Computed values

1. AuMg₂Sc in #63: DFT (r2SCAN) (remark: metallic, and in good metals electrons carry most of the heat) B/G 3.67, longitudinal speed of sound 4.02 km/s, speed of sound (transverse waves) 1.80 km/s, average sound velocity 2.03 km/s, Debye temperature 219 K, amorphous limit of the lattice thermal conductivity 0.56 W/(m·K)
2. kagome FeGe: DFT (r2SCAN) (remark: metallic, and in good metals electrons carry most of the heat) B/G 1.79, longitudinal speed of sound 5.28 km/s, speed of sound (transverse waves) 2.99 km/s, average sound velocity 3.33 km/s, Debye temperature 405 K, amorphous limit of the lattice thermal conductivity 1.0 W/(m·K); vs measured: mean speed of sound 3.06 km/s (powder, 298 K, 57Fe nuclear inelastic scattering); FeGe (cubic B20, P213): Debye temperature 390 K (single crystal, calorimetric, low-temperature specific heat)
3. MgPdPt₂ in #123: DFT (r2SCAN) (remark: metallic, and in good metals electrons carry most of the heat) B/G 2.85, longitudinal speed of sound 4.34 km/s, speed of sound (transverse waves) 2.12 km/s, average sound velocity 2.38 km/s, Debye temperature 287 K, amorphous limit of the lattice thermal conductivity 0.78 W/(m·K)
4. Ga₃Ge₄Sr₂Zn in #115: DFT (r2SCAN) (remark: metallic, and in good metals electrons carry most of the heat) B/G 2.20, longitudinal speed of sound 4.13 km/s, speed of sound (transverse waves) 2.20 km/s, average sound velocity 2.45 km/s, Debye temperature 263 K, amorphous limit of the lattice thermal conductivity 0.61 W/(m·K)